DFT results

orthorhombic CaSn2O4 (Imma)
functional: HSE06
theoretical largest energy gap near the Fermi level: 2.476 eV
theoretical E_gap (HOMO-LUMO): 2.476 eV

moissanite-6H (SiC), point defect Mo_Si (site 1 of 3), 4.17% Mo substitution
functional: optB86b-vdW
remark: doubtful: the moment doesn't fit the electron count, so bands are partly filled on this k-mesh
theoretical largest energy gap near the Fermi level: 1.089 eV
theoretical E_gap (HOMO-LUMO): 0.000 eV
experiment: undoped SiC (6H, P63mc): band gap 3.0 eV (UV-Vis-NIR transmission)

orthorhombic MgCd2HgSe4 (Pmm2), point defect Br_Se (next to 2 Cd and 2 Hg), substituted fraction x = 1/16
functional: HSE06
theoretical largest energy gap near the Fermi level: 1.443 eV
theoretical E_gap (HOMO-LUMO): 0.000 eV

rhombohedral Pb3SnS3Se (R3m), point defect S_Se^×, 32-atom simulation cell
functional: HISS
remark: doubtful: the cells may differ in a second way, such as a distortion that only some of them made, so their differences needn't come from the stated change
theoretical largest energy gap near the Fermi level: 0.782 eV
theoretical E_gap (HOMO-LUMO): 0.782 eV